DFT results

## KFeMo2O8 [C2/c]
r2SCAN+U results
remark: without LO-TO splitting
ω_max(Γ): 975 cm-1

## Ag2BInS4 [I-4]
DFT-r2SCAN results
remark: without LO-TO splitting
ω_max(Γ): 595 cm-1

## HfSnO4 [I41md]
DFT-r2SCAN results
remark: without LO-TO splitting
ω_max(Γ): 788 cm-1

## PtSe2 [R-3m]
r2SCAN+rVV10 results
remark: without LO-TO splitting
ω_max(Γ): 230 cm-1

## F5MnRb2 [P4/mmm]
r2SCAN+U results
remark: without LO-TO splitting
ω_max(Γ): 563 cm-1

## NaBiF6 [R-3]
DFT-r2SCAN results
remark: without LO-TO splitting
ω_max(Γ): 563 cm-1

## O8Te3Zn2 [C2/c]
DFT-r2SCAN results
remark: without LO-TO splitting
ω_max(Γ): 751 cm-1

## CrF10Sb [P21/c]
r2SCAN+U+rVV10 results
remark: without LO-TO splitting
ω_max(Γ): 839 cm-1

## EuGe3Pt [I4mm]
DFT-r2SCAN results
remark: without LO-TO splitting
ω_max(Γ): 232 cm-1

## FKO4SSn [P-1]
DFT-r2SCAN results
remark: without LO-TO splitting
ω_max(Γ): 1183 cm-1

## β-Nb2C [P-31m]
DFT-r2SCAN results
remark: without LO-TO splitting
ω_max(Γ): 640 cm-1

## Ag3F7Zr [Cm]
DFT-r2SCAN results
remark: without LO-TO splitting
ω_max(Γ): 546 cm-1

## InTe [P63/mmc]
r2SCAN+rVV10 results
remark: without LO-TO splitting
ω_max(Γ): 207 cm-1

## Te3Th [P21/m]
r2SCAN+rVV10 results
remark: without LO-TO splitting
ω_max(Γ): 188 cm-1

## Ga2GeS4 [Cccm]
DFT-r2SCAN results
remark: has imaginary modes; without LO-TO splitting
ω_max(Γ): 413 cm-1

## AgBaTe3Y [P21/m]
r2SCAN+rVV10 results
remark: without LO-TO splitting
ω_max(Γ): 176 cm-1

## AsInSe [Pnma]
r2SCAN+rVV10 results
remark: without LO-TO splitting
ω_max(Γ): 261 cm-1

## Cu2AlBSe4 [I-4]
DFT-r2SCAN results
remark: without LO-TO splitting
ω_max(Γ): 539 cm-1

## tetragonal H2LiN
DFT-r2SCAN results
remark: without LO-TO splitting
ω_max(Γ): 3508 cm-1
measured: highest zone-centre phonon 3332 cm⁻¹ (asymmetric N-H stretch)

## BaCo2O8P2 [P21/c]
r2SCAN+U results
remark: without LO-TO splitting
ω_max(Γ): 1111 cm-1

## FeH6Mg2 [Fm-3m]
DFT-r2SCAN results
remark: without LO-TO splitting
ω_max(Γ): 1971 cm-1
measured: highest zone-centre phonon 1873 cm⁻¹ (Raman and inelastic neutron scattering)

## FeO6Ta2 [P42/mnm]
r2SCAN+U results
remark: without LO-TO splitting
ω_max(Γ): 890 cm-1

## GeO5Y2 [Pnma]
DFT-r2SCAN results
remark: without LO-TO splitting
ω_max(Γ): 826 cm-1

## Ba3Lu2O6 [I4/mmm]
DFT-r2SCAN results
remark: has imaginary modes; without LO-TO splitting
ω_max(Γ): 579 cm-1

## F2Mn [Pa-3]
r2SCAN+U results
remark: without LO-TO splitting
ω_max(Γ): 414 cm-1
measured: F2Mn (rutile, antiferromagnetic, P42/mnm): highest zone-centre phonon 480.5 cm⁻¹ (5 K, Raman scattering)

## B2CuO4 [I-42d]
DFT-r2SCAN results
remark: without LO-TO splitting
ω_max(Γ): 1197 cm-1

## Ca2O6SbSc [C2/m]
DFT-r2SCAN results
remark: without LO-TO splitting
ω_max(Γ): 774 cm-1

## Al8O14Si [Pmc21]
DFT-r2SCAN results
remark: without LO-TO splitting
ω_max(Γ): 1084 cm-1

## shandite-type Ni3S2Sn2
DFT-r2SCAN results
remark: without LO-TO splitting
ω_max(Γ): 391 cm-1

## Ba2TeF2 [I4/mmm]
r2SCAN+rVV10 results
remark: without LO-TO splitting
ω_max(Γ): 251 cm-1

## CoS3U [Pnma]
PBEsol+U results
remark: without LO-TO splitting
ω_max(Γ): 371 cm-1

## Au2Sr3 [R-3]
DFT-r2SCAN results
remark: without LO-TO splitting
ω_max(Γ): 132 cm-1